PbGeS4 (space group Cmmm)
functional: DFT-PBE
average volume per atom: 23.9 Å3/atom

NbZrN2 (space group P4/mmm), under uniaxial strain of -2% in the [110] direction
functional: DFT-PBE
average volume per atom: 11.3 Å3/atom

PdPtSe4 (space group P2_1/c)
functional: rev-vdW-DF2
average volume per atom: 22.3 Å3/atom

Ba2LaRuO6 (space group R-3)
functional: DFT-PBEsol
remark: not the ground state
average volume per atom: 15.3 Å3/atom
measured: Ba2LaRuO6 (P-1): volume 15.59 Å³/atom (diffraction)

V2Sr3O6 (space group C2/m)
functional: PBE+U
average volume per atom: 14.6 Å3/atom

delafossite AlAuO2 (space group R-3m), under an applied pressure of 3 GPa
functional: PBE+D3
average volume per atom: 10.8 Å3/atom

Ni12Gd2As7 (space group P-6)
functional: PBE+U
average volume per atom: 13.9 Å3/atom

Pb5Si3C2 (space group Cm)
functional: PET-OMat-S (machine-learned potential)
average volume per atom: 24.1 Å3/atom

SnSi5Ge6 (space group P3m1), +3% biaxial strain in the (0001) plane
functional: DFT-PBEsol
average volume per atom: 23.5 Å3/atom

Ga3InB2N6 (space group P3m1)
functional: PET-OMAD-S (machine-learned potential)
average volume per atom: 10.2 Å3/atom

Sn4Si4C5Ge3 (space group P3m1), +2.25% (10-10) biaxial strain
functional: rev-vdW-DF2
average volume per atom: 18.0 Å3/atom

Ge3Hf3N8 (space group P-6)
functional: DFT (LDA)
average volume per atom: 14.3 Å3/atom

Pb3C2Ge (space group P3m1)
functional: DFT-PBEsol
average volume per atom: 22.0 Å3/atom

MnCrB4 (space group Pmmm)
functional: DFT-PBEsol
remark: not the ground state
average volume per atom: 7.4 Å3/atom

δ′-Ti2N (space group I4_1/amd)
functional: PET-MAD-S 1.6 (machine-learned potential)
average volume per atom: 12.6 Å3/atom
measured: volume 12.58 Å³/atom (diffraction)

SnRuPb2O6 (space group P4/mmm)
functional: SevenNet-0 (machine-learned potential)
average volume per atom: 13.5 Å3/atom

HgPbSeTe (space group R3m), under an applied pressure of 1.5 GPa
functional: rSCAN
average volume per atom: 28.2 Å3/atom

TaScBa2O6 (space group P4/mmm), -2.4% (001) biaxial strain
functional: DFT-PBE
average volume per atom: 13.9 Å3/atom

Co2LaAs2 (space group I4/mmm), +3% (001) biaxial strain
functional: SevenNet-0 (machine-learned potential)
average volume per atom: 17.5 Å3/atom
measured: unstrained Co2LaAs2 (I4/mmm): volume 17.21 Å³/atom (298 K, diffraction)

NbLaC2 (space group P4/mmm)
functional: MACE-MPA-0 (machine-learned potential)
average volume per atom: 14.9 Å3/atom

In2Li2RbCs3F12 (space group R3m)
functional: PET-MAD-S 1.6 (machine-learned potential)
average volume per atom: 16.6 Å3/atom

In2PSb (space group R3m), under an applied pressure of 2 GPa
functional: MACE-MPA-0 (machine-learned potential)
average volume per atom: 30.0 Å3/atom

Y4LaP5 (space group R-3m)
functional: DFT (LDA)
average volume per atom: 22.4 Å3/atom

Ge3Si5 (space group Amm2), under uniaxial strain of -2.4% in the [010] direction
functional: GFN1-xTB (tight binding)
average volume per atom: 22.6 Å3/atom